First-principles data

A sheet of MoO3 was studied in HSE06, where its ionization energy equals 9.55 eV. Mg2HfGeO6 (R3) was studied in r2SCAN (remark: doubtful), where its hole conductivity effective mass (directional harmonic mean) equals 4.375 m_e. hexagonal InGaSeTe (P-6m2, no. 187) was studied in r2SCAN+D4, where its hole conductivity effective mass (directional harmonic mean) equals 0.176 m_e. Within PET-MAD-S 1.6 (machine-learned potential), β-TeO3 (remark: without LO-TO splitting) is found to have a highest phonon wavenumber at q = 0 (without LO–TO splitting) of 839 1/cm. β′-CuZn was studied in r2SCAN, where its C44 equals 96.37 GPa and its isotropic Poisson ratio (VRH) equals 0.366. In the lab, it shows a C44 of 82.3 GPa (0 K, ultrasonic pulse-echo down to 4.2 K) and a Poisson's ratio of 0.356 (298 K, adiabatic, Hill average of single-crystal elastic constants, ultrasonic). trigonal GaAlNP (P3m1, no. 156) was studied in PBEsol (remark: doubtful), where its C44 equals 49.20 GPa, its isotropic Poisson ratio (VRH) equals 0.286, its Vickers hardness predicted by an empirical model equals 8.254 GPa, its longitudinal sound speed in the polycrystalline material equals 6.922 km s⁻¹, its polycrystalline shear wave velocity equals 3.787 km s⁻¹ and its elastic Debye temperature θ_D equals 505.0 K. rhombohedral AuAg intermetallic (R-3m, no. 166) was studied in PBE, where its incompressibility equals 114 GPa. Within SCAN, rhombohedral K4PtPdF12 (potassium platinum palladium fluoride) (R-3m, no. 166) (remark: doubtful: it includes the strain energy of another functional's geometry) is found to have a formation energy of -2.37 eV atom⁻¹. orthorhombic CdMgZn2Te4 (cadmium magnesium zinc telluride) (Pmm2, no. 25) (uniaxial strain ε = +1.5% along [010]) was studied in MACE-MPA-0 (machine-learned potential), where its volume per atom equals 32.9 Å^3/atom. orthorhombic Sn2SiGeO8 (Immm, no. 71) ((001) biaxial strain, ε = -1.5%) was studied in PBE, where its conduction-band effective mass equals 0.25 m_e. Within r2SCAN, orthorhombic TaSi (tantalum silicide) (Cmmm, no. 65) is found to have a volume per atom of 15.6 Å^3/atom. orthorhombic IF3 (Cmc21, no. 36) ([001], [010] shear strain component = +1.5%) was studied in PET-OMat-S+D3(BJ) (machine-learned potential), where its elastic strain energy equals 0.132 meV atom⁻¹ and its shear stress equals 0.135 GPa. Within PET-MAD-S 1.6 (machine-learned potential), tetragonal Bi2S2Te (I41md, no. 109) is found to have a volume per atom of 34.7 Å^3/atom. monoclinic HfSiN2O (Cc, no. 9) was studied in r2SCAN (remark: doubtful), where its hole conductivity effective mass (directional harmonic mean) equals 1.969 m_e. BaBiO2Cl (Cmcm) (-2% biaxial strain in the (001) plane) was studied in PBE+D4, where its theoretical energy gap equals 3.32 eV. In the lab, unstrained BaBiO2Cl (Cmcm) shows a band gap of 3.71 eV (powder, UV-vis diffuse reflectance). rhombohedral Mg6S4TeSe (R3, no. 146) was studied in MACE-MPA-0 (machine-learned potential), where its incompressibility equals 46 GPa. Within PBEsol, cubic CuNi2O4 (copper nickel oxide) (Fd-3m, no. 227) ((001) biaxial strain, ε = -0.8%) (remark: doubtful) is found to have a strain perpendicular to the (001) plane of 1.317 %. Within r2SCAN, CsCl-type CoFe (uniaxial strain ε = -3% along [110]) (remark: without LO-TO splitting) is found to have a highest phonon wavenumber at q = 0 (without LO–TO splitting) of 295 1/cm. rhombohedral AuInSSe (R3m, no. 160) was studied in PBE, where its mean density of states in a window of roughly ±0.2 eV centred on E_F equals 0.495 states/eV per atom and its average Fermi velocity equals 5.219 10⁵ m/s. Within LDA+U, trigonal Cu2InGaO4 (copper indium gallium oxide) (P-3m1, no. 164) is found to have a hole conductivity effective mass (directional harmonic mean) of 2.049 m_e. Within PBEsol, monoclinic Li6NbAsO8 (P2, no. 3) (uniaxial strain ε = +1% along [010]) is found to have a theoretical min. direct gap of 3.387 eV. rhombohedral BiGaO3 (bismuth gallium oxide) (R3c, no. 161) ((0001) biaxial strain, ε = -1.5%) was studied in PET-OMAD-S (machine-learned potential), where its elastic strain energy equals 5.947 meV atom⁻¹ and its mean in-plane stress σ_∥ (positive = tensile) equals -5.359 GPa. Within PET-OMat-S (machine-learned potential), fluorite-type LuH2 (Fm-3m, no. 225) (remark: without LO-TO splitting) is found to have a highest phonon wavenumber at q = 0 (without LO–TO splitting) of 1188 1/cm. As measured, it has a highest zone-centre phonon of 1200 cm⁻¹ (powder, Raman spectroscopy). orthorhombic ordered In0.5Ga0.5Se (I222, no. 23) ((001) biaxial strain, ε = +1.5%) was studied in PBEsol, where its theoretical energy gap equals 0.00 eV. hexagonal WSeTe (P63mc, no. 186) was studied in r2SCAN+rVV10, where its incompressibility equals 47 GPa. Within MACE-MPA-0 (machine-learned potential), tetragonal RuCoAl2 intermetallic (P4/mmm, no. 123) (ordered, space group P4/mmm, 33% unlike pairs) is found to have a volume per atom of 12.7 Å^3/atom. hexagonal LiI was studied in PBE0@PBE, where its theoretical min. direct gap equals 6.146 eV. As measured, LiI (P63mc) has an optical gap of 6.12 eV (film, exciton spectrum). monoclinic Na2CO3 ((010) biaxial strain, ε = +1%) was studied in r2SCAN, where its length of lattice vector a equals 8.885 Å, its lattice parameter b equals 5.250 Å, its unit cell dimension c equals 5.986 Å, its crystal density equals 2.591 g/cc, its mean NN distance equals 1.670 Å and its shortest Na–X distance (X in the first shell) equals 2.277 Å. In experiments on Na2CO3 (C2/m), a = 8.92, b = 5.245, c = 6.05 Å (single crystal, 295 K, single-crystal X-ray diffraction, on the paper's own axes). In experiments on unstrained Na2CO3 (C2/m), the density is 2.53 g/cm³ (specific gravity). Within PET-OMat-S (machine-learned potential), rhombohedral ordered Si0.5Ge0.25Sn0.25 (R3m, no. 160) is found to have a formation energy of 0.13 eV atom⁻¹. trigonal ordered Sn0.125Ge0.25Si0.625 (P3m1, no. 156) was studied in rev-vdW-DF2, where its volume per atom equals 22.8 Å^3/atom. Cd6TeS3Se2 (Cm) (+1% biaxial strain in the (001) plane, other dimensions held) was studied in r2SCAN, where its mean NN distance equals 2.616 Å, its shortest S–X distance (X in the first shell) equals 2.566 Å and its longest S bond length in the first coordination shell equals 2.607 Å. tetragonal Sn2P (tin phosphide) (I41/amd, no. 141) ((001) biaxial strain, ε = +2.25%) was studied in r2SCAN, where its mean density of states in a window of roughly ±0.2 eV centred on E_F equals 0.359 states/eV per atom.